DFT results

MgZn5SSe5 in Cm, neutral Se monovacancy (site 5 of 5), 36-atom simulation cell by DFT (r2SCAN) => theoretical widest band gap in the vicinity of the Fermi level 2.131 eV, theoretical highest occupied to lowest unoccupied eigenvalue gap 2.131 eV
chalcopyrite-type ZnGeP2, Cd atom occupying a Ge lattice site, with 12.5% cadmium by hybrid DFT (HSE06) => theoretical widest band gap in the vicinity of the Fermi level 1.465 eV, theoretical highest occupied to lowest unoccupied eigenvalue gap 0.000 eV; vs measured: undoped ZnGeP2 (I-42d): band gap = 2.0 eV (single crystal, absorption edge and electroreflectance)
ScAlN2 in Pm, neutral Al monovacancy (site 1 of 4), 32-atom simulation cell by r2SCAN+rVV10 (remark: doubtful: the run may have ended in a false, metastable or unconverged electronic or spin state) => theoretical widest band gap in the vicinity of the Fermi level 1.416 eV, theoretical highest occupied to lowest unoccupied eigenvalue gap 0.273 eV
4H-SnS2 in P63mc, Hf atom occupying a Sn lattice site, with 12.5% hafnium by DFT (LDA) => theoretical widest band gap in the vicinity of the Fermi level 0.388 eV, theoretical highest occupied to lowest unoccupied eigenvalue gap 0.388 eV; vs measured: undoped SnS2 (4-layer polytype, P63mc): band gap = 2.22 eV (optical absorption)
PdSnSe4 in C2/m, neutral Se monovacancy (next to 1 Pd and 2 Sn), 36-atom simulation cell by TASK => theoretical widest band gap in the vicinity of the Fermi level 0.275 eV, theoretical highest occupied to lowest unoccupied eigenvalue gap 0.275 eV
wurtzite BP in P63mc by PBEsol+D3(BJ) => theoretical widest band gap in the vicinity of the Fermi level 0.925 eV, theoretical highest occupied to lowest unoccupied eigenvalue gap 0.925 eV; vs measured: BP (F-43m): band gap = 2.2 eV (powder, optical spectroscopy)
CdHgZn6Se8 in P-42m by DFT (PBEsol) => theoretical widest band gap in the vicinity of the Fermi level 0.773 eV, theoretical highest occupied to lowest unoccupied eigenvalue gap 0.773 eV
CdZn6Te7 in R3m by r2SCAN+D4 => theoretical widest band gap in the vicinity of the Fermi level 1.510 eV, theoretical highest occupied to lowest unoccupied eigenvalue gap 1.510 eV
Cs4Cu2SbBi in Amm2 by N12 => theoretical widest band gap in the vicinity of the Fermi level 0.836 eV, theoretical highest occupied to lowest unoccupied eigenvalue gap 0.836 eV
Cd5ZnS6 in R3, I atom occupying a S lattice site (site 4 of 4), 1-in-12 replacement by DFT (PBEsol) => theoretical widest band gap in the vicinity of the Fermi level 1.034 eV, theoretical highest occupied to lowest unoccupied eigenvalue gap 0.000 eV
WMoS2Se2 in Pmm2, F atom occupying a S lattice site (next to 1 Mo and 2 W), 1-in-8 replacement by hybrid DFT (HSE06) => theoretical widest band gap in the vicinity of the Fermi level 1.000 eV, theoretical highest occupied to lowest unoccupied eigenvalue gap 1.000 eV, total magnetization of the cell 1 μB, largest single-site spin moment (m_max) 0.765 μB; vs measured: WMoS2Se2 (alloy, P63/mmc): optical gap = 1.74 eV (nanostructure, UV-Vis absorbance)
MgCd3S2Se2 in Amm2 by DD-r2SCANH => theoretical widest band gap in the vicinity of the Fermi level 2.662 eV, theoretical highest occupied to lowest unoccupied eigenvalue gap 2.662 eV
Zn2SSe in Cm, neutral S monovacancy (site 2 of 3), 36-atom simulation cell by hybrid DFT (HSE06) => theoretical widest band gap in the vicinity of the Fermi level 2.359 eV, theoretical highest occupied to lowest unoccupied eigenvalue gap 2.359 eV
Cd4Hg2SSe5 in R3, neutral Cd monovacancy (site 1 of 2), 24-atom simulation cell by hybrid DFT (HSE06) => theoretical widest band gap in the vicinity of the Fermi level 0.953 eV, theoretical highest occupied to lowest unoccupied eigenvalue gap 0.000 eV
MgSiO3 post-perovskite in Cmcm, Ca atom occupying a Mg lattice site, 1-in-12 replacement by DFT (r2SCAN) => theoretical widest band gap in the vicinity of the Fermi level 5.864 eV, theoretical highest occupied to lowest unoccupied eigenvalue gap 5.864 eV; vs measured: undoped MgSiO3 (enstatite, Pbca): band gap = 8.8 eV (300 K, normal-incidence specular reflectance)
Zr2N2O in Immm, V substituting for Zr, under +3% of biaxial strain in the (100) plane (on the ordered crystal's own axes), 25% V by hybrid DFT (HSE06) (remark: doubtful) => theoretical widest band gap in the vicinity of the Fermi level 2.481 eV, theoretical highest occupied to lowest unoccupied eigenvalue gap 2.481 eV
Sr2CaWN4 in Pmn21, neutral Ca antisite on the W site, 32-atom simulation cell by hybrid DFT (HSE06) => theoretical widest band gap in the vicinity of the Fermi level 1.290 eV, theoretical highest occupied to lowest unoccupied eigenvalue gap 1.290 eV, total magnetization of the cell 4 μB
TlHgAsS3 in Cmce, Ga substituting for Hg, 1 in 4 by TM => theoretical widest band gap in the vicinity of the Fermi level 0.883 eV, theoretical highest occupied to lowest unoccupied eigenvalue gap 0.000 eV
Si6CGe5 in P1, neutral Si monovacancy (site 2 of 3), 36-atom simulation cell by optB88-vdW => theoretical widest band gap in the vicinity of the Fermi level 0.224 eV, theoretical highest occupied to lowest unoccupied eigenvalue gap 0.000 eV
FrYPo2 in P63/mmc, neutral H interstitial, 32-atom cell by B1WC (remark: doubtful: the moment doesn't fit the electron count, so bands are partly filled on this k-mesh) => theoretical widest band gap in the vicinity of the Fermi level 0.919 eV, theoretical highest occupied to lowest unoccupied eigenvalue gap 0.000 eV, total magnetization of the cell 0.500 μB, largest single-site spin moment (m_max) 0.075 μB
monoclinic Sr2SiO4 by hybrid DFT (HSE06) => theoretical widest band gap in the vicinity of the Fermi level 6.358 eV, theoretical highest occupied to lowest unoccupied eigenvalue gap 6.358 eV
LiSbS2 in R-3, Zn atom occupying a Li lattice site, with 16.7% zinc by hybrid DFT (HSE06) => theoretical widest band gap in the vicinity of the Fermi level 1.329 eV, theoretical highest occupied to lowest unoccupied eigenvalue gap 0.000 eV
InAl6P4As3 in R3m by DFT (LDA) => theoretical widest band gap in the vicinity of the Fermi level 1.102 eV, theoretical highest occupied to lowest unoccupied eigenvalue gap 1.102 eV
Y2C3N6 in C2/m, Cl substituting for N (site 3 of 3), 8.33% Cl by hybrid DFT (HSE06) => theoretical widest band gap in the vicinity of the Fermi level 4.404 eV, theoretical highest occupied to lowest unoccupied eigenvalue gap 4.404 eV